Computed values

| compound | space group | measured | theory | result |
|---|---|---|---|---|
| Rh2Mg3H12 | R3m | - | r²SCAN | calculated density 3.36 g cm⁻³; cohesive energy per atom 2.91 eV per atom |
| zinc-blende cadmium selenide | F-43m | CdSe (P63mc): formation enthalpy -143 kJ/mol (298 K, experimental value quoted from handbooks) | r2SCAN+rVV10 | formation energy per atom -0.73 eV per atom |